DFT results

Q: What does MACE-MPA-0 (machine-learned potential) give for MgInF5 (C2/c)?
A: The incompressibility is 83 GPa.

Task: estimate the r²SCAN result for K2SiAs2 (Ibam).
Answer: formation energy from the elements -0.59 eV atom⁻¹

Task: estimate the HSE06 result for Cr3W6Ta2 (C2/m).
Answer: electronic density of states near the Fermi level (within about 0.4 eV) 0.394 states/eV per atom

Task: estimate the LAK result for rock-salt yttrium monoselenide (-1.6% uniaxial strain parallel to [001]).
Answer: V/N 24.5 Å³ per atom
As measured, unstrained YSe (Fm-3m) has a volume of 23.76 Å³/atom (diffraction).

Task: estimate the PET-OMat-S (machine-learned potential) result for YAgCuGa (F-43m).
Answer: V/N 18.4 Å³ per atom

Task: estimate the r²SCAN result for CsMnF6 (R-3m) (remark: doubtful).
Answer: lattice parameter along the a axis 7.768 Å and lattice constant c 7.798 Å

Task: estimate the MACE-MPA-0 (machine-learned potential) result for Rb2KCu3Sb2 (R-3m).
Answer: V/N 31.2 Å³ per atom

Q: What does PET-MAD-S 1.6 (machine-learned potential) give for In4P2BiSb (Pm) (Pm-ordered, unlike-pair fraction 50%)?
A: The formation energy from the elements is -0.20 eV atom⁻¹.

Q: What does rVV10 give for FePdAs (P4/nmm) (constrained to the FePdP lattice)?
A: The magnetization M is 0.31 μ_B/atom.

Task: estimate the mBJ result for orthorhombic MgSiN2 (Pna21) (+1.6% uniaxial strain along [001], other dimensions held).
Answer: m_e* 0.39 mₑ

Q: What does HSE06 give for CdSnZn2Te4 (I-4) (under biaxial strain of +1.5% in the (001) plane, other dimensions fixed)?
A: The average nearest-neighbour interatomic distance is 2.774 Å, the d_min(Cd–first shell) is 2.901 Å and the distance from Cd to its farthest first-shell neighbor is 2.901 Å.

Q: What does PBEsol give for Mn3NbZn8 (P3m1) (at a pressure of 15 GPa)?
A: The magnetization M is 0.49 μ_B/atom.